{"compound": "YRhF6", "space_group": "R-3, #148", "method": "r²SCAN", "static dielectric constant": 6}
{"compound": "Cu[B(OH)4]Cl", "space_group": "P4/n, #85", "method": "r2SCAN and HSE06", "static dielectric constant": 6}
{"compound": "CaZr(BO3)2", "space_group": "R-3", "method": "r²SCAN", "static dielectric constant": 12}
{"compound": "BaSrMgBi2", "space_group": "Cmc21, #36", "method": "r2SCAN and r2SCAN+rVV10", "static dielectric constant": 17}
{"compound": "Zn2ScAsO6", "space_group": "C2/c, #15", "method": "r²SCAN", "static dielectric constant": 15}
{"compound": "zinc sulfide (ZnS)", "space_group": "P63mc, #186", "lab value": "ZnS (F-43m): static permittivity 8.9 (300 K, oscillator fit to infrared reflectivity)", "method": "r²SCAN", "static dielectric constant": 9}
{"compound": "BeCdSi2As4", "space_group": "I-4, #82", "method": "r²SCAN", "static dielectric constant": 12}
{"compound": "ZnMnGa4Se8", "space_group": "P-4", "method": "r2SCAN+rVV10 and HSE06", "static dielectric constant": 9}
{"compound": "LaCuMgTe3", "space_group": "P21/m, #11", "method": "r2SCAN and r2SCAN+rVV10", "static dielectric constant": 19}
{"compound": "YWO4", "space_group": "Cmmm", "method": "r2SCAN+U and HSE06", "static dielectric constant": 45}
{"compound": "Mg2CdO3", "space_group": "Cc, #9", "method": "r²SCAN", "static dielectric constant": 7}
{"compound": "K2AgBi", "space_group": "Cmcm", "method": "r2SCAN and r2SCAN+rVV10", "static dielectric constant": 12}